First-principles data

We ran LDA on LiBi (Pm-3m) and found that its density of states within about 0.2 eV of the Fermi level is 0.339 states/eV per atom and its mean Fermi velocity is 14.40 10⁵ m/s. We ran TASK on Ag7Cu3 (C2/m) and found that its density of states within about 0.2 eV of the Fermi level is 0.242 states/eV per atom. We ran revTPSS on Pb2HfNbSe6 (P4/mmm) and found that its density of states within about 0.2 eV of the Fermi level is 0.419 states/eV per atom. When MnFe5Pd2 (I4/mmm) is calculated with LAK, the density of states within about 0.2 eV of the Fermi level is 0.689 states/eV per atom, the spin polarisation near the Fermi level is -65.32 % and the largest spin moment on one atom is 3.747 μB. When CdNbPt2 (P4/mmm) (on the lattice of MgNbPt2) is calculated with r2SCAN, the density of states within about 0.2 eV of the Fermi level is 0.414 states/eV per atom. We ran PBEsol on ordered TiGe0.4Si0.6 (P2/m) and found that its density of states within about 0.2 eV of the Fermi level is 0.556 states/eV per atom. When BaAuAg (C2/m) (-1.5% uniaxial strain along [100]) is calculated with vdW-DF-C09, the density of states within about 0.2 eV of the Fermi level is 0.393 states/eV per atom. We ran r2SCAN on Ti2Cu7 (C2/m) and found that its density of states within about 0.2 eV of the Fermi level is 0.662 states/eV per atom. We ran HSE06+D3(BJ) on ZrSnSe2Te2 (P-3m1) (+1.5% biaxial strain in the (0001) plane) and found that its density of states within about 0.2 eV of the Fermi level is 0.127 states/eV per atom. When Ti2VPtN (P4/mmm) (-0.5% biaxial strain in the (110) plane) is calculated with PBEsol, the density of states within about 0.2 eV of the Fermi level is 0.698 states/eV per atom, the energy relative to the unstrained cell is 0.967 meV/atom and the mean in-plane stress, positive in tension is -2.224 GPa. We ran PBEsol on a two-dimensional structure of HfSn2Te6 (remark: doubtful) and found that its density of states within about 0.2 eV of the Fermi level is 0.316 states/eV per atom. When Co3Pd5 (P4/mmm) (-1.5% biaxial strain in the (001) plane) is calculated with PBEsol, the density of states within about 0.2 eV of the Fermi level is 0.991 states/eV per atom, the spin polarisation near the Fermi level is -65.93 %, the largest spin moment on one atom is 1.952 μB, the magnetocrystalline anisotropy (positive for an easy axis) is -0.038 meV/atom, the magnetocrystalline anisotropy per volume (positive for an easy axis) is -0.470 MJ/m³ and the orbital moment of the most magnetic element is 0.098 μB. When ordered Sb2S0.5Se2.5 (C2/m) is calculated with r2SCAN-L, the density of states within about 0.2 eV of the Fermi level is 0.118 states/eV per atom. We ran LDA on beta-Nb2C and found that its density of states within about 0.2 eV of the Fermi level is 0.452 states/eV per atom. We ran vdW-DF3-opt2 on ordered Zr0.5Ti0.5Se2 (P2/m) (-1% uniaxial strain along [010]) and found that its density of states within about 0.2 eV of the Fermi level is 0.226 states/eV per atom, its energy relative to the unstrained cell is 0.781 meV/atom and its uniaxial stress, positive in tension is -1.027 GPa. When W2VSe4Te2 (P3m1) (-2% biaxial strain in the (0001) plane) is calculated with rVV10, the density of states within about 0.2 eV of the Fermi level is 0.277 states/eV per atom, the spin polarisation near the Fermi level is -38.99 %, the largest spin moment on one atom is 0.767 μB and the mean in-plane stress, positive in tension is -3.127 GPa. We ran BLYP on CoN (F-43m) (+2% biaxial strain in the (110) plane, other dimensions held) and found that its density of states within about 0.2 eV of the Fermi level is 0.819 states/eV per atom, its mean Fermi velocity is 4.520 10⁵ m/s, its energy relative to the unstrained cell is 11.44 meV/atom and its mean in-plane stress, positive in tension is 8.827 GPa. We ran PBEsol on Y2Mn3OsSi4 (P-4m2) and found that its density of states within about 0.2 eV of the Fermi level is 0.386 states/eV per atom, its spin polarisation near the Fermi level is 0.29 %, its shear modulus (Hill average) is 84.38 GPa, its Young's modulus (Hill average) is 214.0 GPa, its elastic constant C11 is 232.7 GPa and its elastic constant C12 is 126.9 GPa. When Ir5Pt (Cmmm) is calculated with mBEEF, the density of states within about 0.2 eV of the Fermi level is 1.001 states/eV per atom. When AuCu2GeTe4 (I-42m) (+3% biaxial strain in the (001) plane, other dimensions held) is calculated with PBEsol, the density of states within about 0.2 eV of the Fermi level is 0.487 states/eV per atom, the energy relative to the unstrained cell is 17.83 meV/atom and the mean in-plane stress, positive in tension is 3.366 GPa. When 1T-PdSe2 (P-3m1) (-1% uniaxial strain along [1-100]) is calculated with LDA, the density of states within about 0.2 eV of the Fermi level is 0.404 states/eV per atom, the mean Fermi velocity is 5.816 10⁵ m/s, the energy relative to the unstrained cell is 0.568 meV/atom and the uniaxial stress, positive in tension is -0.987 GPa. When IrRh2Co2Pt3 (Fmmm) is calculated with r2SCAN, the density of states within about 0.2 eV of the Fermi level is 0.873 states/eV per atom, the spin polarisation near the Fermi level is -21.45 % and the largest spin moment on one atom is 2.184 μB. When MnAu2Sn (Fm-3m) (+0.75% uniaxial strain along [111]) is calculated with MS1, the density of states within about 0.2 eV of the Fermi level is 0.253 states/eV per atom, the mean Fermi velocity is 9.502 10⁵ m/s, the spin polarisation near the Fermi level is -34.09 % and the largest spin moment on one atom is 4.165 μB. We ran r2SCAN on Ti2Co (I4/mmm) (+1.2% uniaxial strain along [110]) and found that its density of states within about 0.2 eV of the Fermi level is 0.770 states/eV per atom, its mean Fermi velocity is 3.359 10⁵ m/s, its spin polarisation near the Fermi level is 3.36 %, its largest spin moment on one atom is 1.253 μB, its energy relative to the unstrained cell is 0.836 meV/atom and its uniaxial stress, positive in tension is 2.072 GPa. When Nb3W3Mo2 (Cmm2) is calculated with BEEF-vdW, the density of states within about 0.2 eV of the Fermi level is 0.583 states/eV per atom. We ran PBEsol on TiMnSb (P4/nmm) (+1.12% shear strain between [001] and [100]) and found that its density of states within about 0.2 eV of the Fermi level is 0.581 states/eV per atom, its energy relative to the unstrained cell is 0.158 meV/atom and its shear stress is 0.263 GPa. When MnNbO3 (R-3c) is calculated with LDA, the density of states within about 0.2 eV of the Fermi level is 0.451 states/eV per atom, the spin polarisation near the Fermi level is -47.32 % and the largest spin moment on one atom is 4.167 μB. We ran r2SCAN-L on Nb6MoPd (Cmmm) (at 12 GPa) and found that its density of states within about 0.2 eV of the Fermi level is 0.766 states/eV per atom. When MnCoGe (P6_3/mmc) is calculated with PBEsol, the density of states within about 0.2 eV of the Fermi level is 0.796 states/eV per atom, the spin polarisation near the Fermi level is -11.63 % and the largest spin moment on one atom is 2.487 μB. When it is measured, the ordered moment is 2.4 μB (hexagonal Ni2In-type, for Mn, NMR). When SrCaMg2Ag4 (Pmm2) is calculated with r2SCAN+rVV10, the density of states within about 0.2 eV of the Fermi level is 0.445 states/eV per atom. When BaAg2SbSi (I4mm) is calculated with HSE06, the density of states within about 0.2 eV of the Fermi level is 0.218 states/eV per atom. When TiWCo3 (Cc) is calculated with GAM, the density of states within about 0.2 eV of the Fermi level is 0.970 states/eV per atom.